Calculated properties

Q: What does hybrid DFT (HSE06) give for RbAcSeTe (R3m) (using the KAcSeTe cell parameters)?
A: The theoretical Eg^dir is 3.094 eV.

Task: estimate the DFT (r2SCAN) result for RbTlO2 (R3m) (using the KTlO2 cell parameters).
Answer: theoretical Eg^dir 1.622 eV

Q: What does hybrid DFT (HSE06) give for CsLiSnF6 (P312)?
A: The theoretical Eg^dir is 7.887 eV.

Task: estimate the hybrid DFT (HSE06) result for CsYLuF7 (Amm2).
Answer: theoretical Eg^dir 8.876 eV

Task: estimate the r2SCAN+D3(BJ) result for AuRhF4 (Cmmm) (on the lattice of AgRhF4).
Answer: theoretical Eg^dir 0.289 eV

Q: What does rSCAN give for rock-salt sodium bromide (Fm-3m) (+2% uniaxial deformation along [110])?
A: The theoretical Eg^dir is 4.742 eV.
When unstrained NaBr (NaCl structure, Fm-3m) is measured, the band gap is 7.5 eV.

Q: What does DD-RSH-CAM give for Cd3PbTe4 (Pmm2)?
A: The theoretical Eg^dir is 2.406 eV.

Task: estimate the hybrid DFT (HSE06) result for BeMgSi2As4 (I-42m).
Answer: theoretical Eg^dir 1.232 eV and reciprocal of the direction-averaged inverse hole effective mass 0.264 mₑ

Q: What does DFT (r2SCAN) give for Ca2SnF8 (C2/m)?
A: The theoretical Eg^dir is 5.707 eV.

Task: estimate the DFT (r2SCAN) result for Y3AlN4 (R-3m) (using the Sc3AlN4 cell parameters).
Answer: theoretical Eg^dir 0.923 eV

Q: What does DFT (r2SCAN) give for c-zirconium(IV) nitride (I-43d) (+0.5% (110) biaxial strain)?
A: The theoretical Eg^dir is 0.995 eV.
As measured, unstrained Zr3N4 (cubic Th3P4 type, I-43d) has a band gap of 1.6 eV (direct; spectroscopy combined with theory, soft X-ray spectroscopy).

Task: estimate the hybrid DFT (HSE06) result for MgZnO2 (R3m) (+3.6% biaxial strain in the (10-10) plane).
Answer: theoretical Eg^dir 2.987 eV
Experiment gives MgZnO2 (alloy, P63mc) a band gap of 4.5 eV (film).

Task: estimate the DFT-LDA result for GaNbO4 (I-4) (+2% uniaxial strain along [110], other dimensions held).
Answer: theoretical Eg^dir 4.883 eV

Task: estimate the SOGGA11 result for wurtzite boron phosphide (-2.4% uniaxial deformation along [0001]).
Answer: theoretical Eg^dir 2.685 eV
In the lab, BP (F-43m) shows a smallest direct gap of 4.25 eV (film, photo- and electroreflectance).

Q: What does hybrid DFT (HSE06) give for silver dicyanamide (Pnma) (under uniaxial strain of -3% in the [001] direction, other dimensions fixed)?
A: The theoretical Eg^dir is 5.161 eV.

Q: What does r2SCAN+rVV10 give for Cs2Sn2BrCl5 (Cm)?
A: The theoretical Eg^dir is 2.854 eV.

Task: estimate the HSE06+D3 result for BiSI (P3m1).
Answer: theoretical Eg^dir 2.708 eV
As measured, BiSI (Pnma) has a smallest direct gap of 1.63 eV (room-temperature photoluminescence peak).

Task: estimate the rev-vdW-DF2 result for Cd4MgS5 (I-4m2).
Answer: theoretical Eg^dir 1.295 eV

Task: estimate the MS1 result for KYSSe (R3m).
Answer: theoretical Eg^dir 3.348 eV

Q: What does hybrid DFT (HSE06) give for CaCdAsH (P6_3mc) (under uniaxial strain of +1.5% in the [11-20] direction, other dimensions fixed)?
A: The theoretical Eg^dir is 1.805 eV, the strain-induced change in total energy is 1.324 meV per atom and the uniaxial normal stress (compression negative) is 1.439 GPa.

Q: What does DFT (r2SCAN) give for silver metasilicate (P2_1/c)?
A: The theoretical Eg^dir is 0.842 eV.

Q: What does DFT (r2SCAN) give for zinc-blende boron arsenide (+1% uniaxial deformation along [001])?
A: The theoretical Eg^dir is 3.364 eV.
As measured, unstrained BAs (zinc blende, F-43m) has a smallest direct gap of 4.12 eV (300 K, spectroscopic ellipsometry).

Q: What does hybrid DFT (HSE06) give for CaBi2O6 (P-31m) (using the SrBi2O6 cell parameters)?
A: The theoretical Eg^dir is 2.721 eV.

Task: estimate the B1WC result for HfTi2S6 (P-31m) (-1% (0001) biaxial strain).
Answer: theoretical Eg^dir 1.592 eV

Task: estimate the r2SCANh result for SrCaS2 (P4/mmm).
Answer: theoretical Eg^dir 3.471 eV

Task: estimate the r2SCAN+D3(BJ) result for KClF6 (R-3) (+1.5% uniaxial deformation along [11-20]).
Answer: theoretical Eg^dir 3.576 eV

Task: estimate the mTASK result for B5P2As2Sb (Imm2).
Answer: theoretical Eg^dir 0.894 eV

Task: estimate the optB88-vdW result for CsK2InCl6 (R3).
Answer: theoretical Eg^dir 3.812 eV

Task: estimate the WC result for GaAlN2 (P4/mmm) (at 12 GPa).
Answer: theoretical Eg^dir 2.402 eV

Task: estimate the MS0 result for Sc3GaN4 (I4/mmm) (on the lattice of Sc3InN4).
Answer: theoretical Eg^dir 1.223 eV

Task: estimate the HSEsol result for SrYCuS3 (Cmcm).
Answer: theoretical Eg^dir 2.416 eV

Q: What does hybrid DFT (HSE06) give for RbKBr2F2 (Cmcm) (-1.5% (100) biaxial strain)?
A: The theoretical Eg^dir is 3.556 eV.